DFT results

Within MS0, Ta₃B₄ (space group Immm, #71) (+4.5% shear strain between [100] and [001]) is found to have a density of states within about 0.2 eV of the Fermi level of 0.253 states/eV per atom. PbGe₃C (space group Imm2, #44) (on the lattice of SnGe3C) was studied in GGA-PBEsol, where its density of states within about 0.2 eV of the Fermi level equals 0.230 states/eV per atom. Within optB88-vdW, Ge₂Ga₂Te₅ (space group P3̄m1, #164) is found to have a density of states within about 0.2 eV of the Fermi level of 0.346 states/eV per atom. GaLa₂Te (space group R3̄m, #166) was studied in AM05, where its density of states within about 0.2 eV of the Fermi level equals 0.664 states/eV per atom, its mean Fermi velocity equals 3.467 10⁵ m/s and its energy relative to the Cmcm structure equals 76.56 meV/atom. Within PBEsol+SOC, L10 PtCo (-0.75% biaxial strain in the (001) plane) is found to have a density of states within about 0.2 eV of the Fermi level of 1.096 states/eV per atom, a largest spin moment on one atom of 1.759 μB and a largest orbital moment on one atom, in size of 0.089 μB. As measured, PtCo (P4/mmm) has an ordered moment of 1.7 μB (for Co, on a powder). Within HSE12s, ZrCo₂Si₂ (space group I4/mmm, #139) is found to have a density of states within about 0.2 eV of the Fermi level of 0.281 states/eV per atom. Hg2WMoN4 (space group P-6m2) was studied in r²SCAN, where its density of states within about 0.2 eV of the Fermi level equals 0.404 states/eV per atom. Hf2OF5 (space group Immm) was studied in WC, where its density of states within about 0.2 eV of the Fermi level equals 0.394 states/eV per atom. Within optB88-vdW, fcc iridium (space group Fm3̄m, #225) (+3% biaxial strain in the (110) plane, other dimensions held) is found to have a density of states within about 0.2 eV of the Fermi level of 1.105 states/eV per atom, a mean Fermi velocity of 6.833 10⁵ m/s, an energy relative to the unstrained cell of 59.69 meV/atom and a mean in-plane stress, positive in tension of 20.23 GPa. NbRbCs₂OF₅ (space group I4mm, #107) was studied in TM, where its density of states within about 0.2 eV of the Fermi level equals 0.548 states/eV per atom. Within DFT-LDA, SrNbB4 (space group P6/mmm) is found to have a density of states within about 0.2 eV of the Fermi level of 0.298 states/eV per atom. Sn₃PdPt₂LaCa₂ (space group Amm2, #38) was studied in vdW-DF-cx, where its density of states within about 0.2 eV of the Fermi level equals 0.505 states/eV per atom. Within GGA-PBEsol, SrLaFe2O5 (space group P4/mmm) is found to have a density of states within about 0.2 eV of the Fermi level of 0.390 states/eV per atom, a spin polarisation near the Fermi level of -28.21 %, a shear modulus (Hill average) of 71.41 GPa, a Young's modulus (Hill average) of 180.9 GPa, an elastic constant C11 of 248.4 GPa and an elastic constant C12 of 106.5 GPa. Within LDA (VWN), TaZr₄N₄ (space group I4/m, #87) is found to have a density of states within about 0.2 eV of the Fermi level of 0.328 states/eV per atom. Within GGA-PBEsol, TiWGe (space group P4/nmm) is found to have a density of states within about 0.2 eV of the Fermi level of 0.726 states/eV per atom. ZrTaSr₂O₆ (space group R3̄, #148) was studied in HSE, where its density of states within about 0.2 eV of the Fermi level equals 0.189 states/eV per atom.